Computed values

| formula | space group | case | functional | mean atomic volume [A^3/atom] | experimental value |
|---|---|---|---|---|---|
| Ba1 Cd1 O2 | P3121, no. 152 | - | r²SCAN+rVV10 | 19.3 | Ba1 Cd1 O2 (Pnma): volume = 16.86 Å³/atom (diffraction) |
| Cd1 Pb1 S2 | C2/m, no. 12 | - | r²SCAN+rVV10 | 23.0 | - |
| Mg2InSc3Cu6 | Immm | - | HSE12s | 16.6 | - |
| Pd2 Ti3 W1 | Cmmm, no. 65 | at 4.5 GPa | HSE12s+SOC | 15.2 | - |
| Bi1 Te4 Tl3 | I4/mmm, no. 139 | - | DFT (LDA) | 31.5 | - |
| Ga1 N3 Sc2 | C2/m, no. 12 | - | DFT-HSE06 | 10.7 | - |
| Cl4 Na1 O1 Ta1 | C2, no. 5 | -2.4% biaxial strain in the (100) plane | DFT (LDA) | 20.3 | - |
| Au1 Cr1 S2 | R-3m, no. 166 | +2% biaxial strain in the (10-10) plane | DFT-PBEsol | 18.6 | unstrained Au1 Cr1 S2 (R3m): volume = 18.78 Å³/atom (diffraction) |